Calculated properties

- Hf3SnO8 (hafnium tin oxide) (Amm2, orthorhombic): PBEsol atomic volume 11 Å^3/atom
- ordered Ta0.5Nb0.5N (Cm, monoclinic), uniaxial [001] strain of +1.2%: LDA atomic volume 11 Å^3/atom
- CdSn2ZnO4 (cadmium tin zinc oxide) (Pmm2, orthorhombic), at 6 GPa: LDA atomic volume 14 Å^3/atom
- intermetallic FeCoPdAu (Pmmm, orthorhombic): PBEsol atomic volume 14 Å^3/atom
- ordered Ga0.125Al0.875P (Pm, monoclinic), uniaxial [010] strain of +1%: PBEsol atomic volume 21 Å^3/atom
- CdI2-type I2Mg, +0.8% (0001) biaxial strain: r²SCAN+D3(BJ) atomic volume 35 Å^3/atom [lab value: unstrained I2Mg (P-3m1): volume = 34.18 Å³/atom (150 K, diffraction)]
- CdSSeZn (P3m1, trigonal), +3% (11-20) biaxial strain: PBE atomic volume 26 Å^3/atom
- ordered Hf0.75Ti0.25O2 (P2/m, monoclinic), at 3 GPa: PBE atomic volume 12 Å^3/atom
- In2O (indium oxide) (Pn-3m, cubic): PBEsol atomic volume 21 Å^3/atom
- Cu3In2AlO6 (C2/m), +4.5% uniaxial strain along [001]: PET-MAD-S 1.6 (machine-learned potential) atomic volume 12 Å^3/atom
- Ba2ScNbO6 (barium scandium niobium oxide) (P4/mmm, tetragonal): r²SCAN atomic volume 14 Å^3/atom
- MgO2 (magnesium oxide) (R-3m, rhombohedral): PET-OMAD-S (machine-learned potential) atomic volume 10 Å^3/atom
- GeMgN2 (P3m1, trigonal): PET-OMat-S+D3(BJ) (machine-learned potential) atomic volume 12 Å^3/atom
- In6AlAs7 (I-4m2), -1.5% uniaxial strain along [110]: PBEsol atomic volume 27 Å^3/atom
- AuGaTe2 (P4/nmm), +1.5% biaxial strain in the (001) plane: MACE-MPA-0 (machine-learned potential) atomic volume 26 Å^3/atom
- Pd12ZnAl3 (P4/mmm): PBE atomic volume 15 Å^3/atom
- Ag2I3 (silver iodide) (R-3c, rhombohedral), at 1.5 GPa: PBEsol atomic volume 29 Å^3/atom
- NaAg4Cl5 (C2/m): GFN1-xTB (tight binding) atomic volume 21 Å^3/atom
- AsGaInN (P3m1, trigonal): PBE atomic volume 20 Å^3/atom
- AlBaGaH2O3 (P-62c, hexagonal): SevenNet-0 (machine-learned potential) atomic volume 13 Å^3/atom
- AlSb (aluminum antimonide) (Cmcm, orthorhombic), uniaxial [010] strain of -1.5%: PBEsol atomic volume 23 Å^3/atom [lab value: unstrained AlSb (F-43m): volume = 28.86 Å³/atom (diffraction)]
- Ge2Si (C2/m, monoclinic), at 4 GPa: PBE atomic volume 22 Å^3/atom
- O2Si (Fddd, orthorhombic), uniaxial [001] strain of +2.4%: Tersoff (force field) atomic volume 15 Å^3/atom [lab value: unstrained O2Si (P3221): volume = 12.57 Å³/atom (diffraction)]
- GaO6Pb2Sb (P4/mmm, tetragonal): PBE atomic volume 13 Å^3/atom
- SrCaCd4As4 (strontium calcium cadmium arsenide) (C2/m, monoclinic): r²SCAN atomic volume 25 Å^3/atom
- intermetallic Fe2Ni (Fm-3m, cubic): r²SCAN atomic volume 14 Å^3/atom
- CuBiF4 (Cmmm), at 8 GPa: PBEsol atomic volume 14 Å^3/atom
- GaSb-I: PBEsol atomic volume 28 Å^3/atom
- PtIr3Ge2Si2 (Amm2): PBE atomic volume 15 Å^3/atom
- Hf3Zr5N8 (P-6m2): LDA atomic volume 11 Å^3/atom
- Sr2TiNbO6 (P4/mmm), -1.6% uniaxial strain along [100]: MACE-MPA-0 (machine-learned potential) atomic volume 13 Å^3/atom
- A15 V3Si (Pm-3n), -2% biaxial strain in the (001) plane: MACE-MPA-0 (machine-learned potential) atomic volume 12 Å^3/atom [lab value: unstrained V3Si (Pm-3n): volume = 13.03 Å³/atom (diffraction)]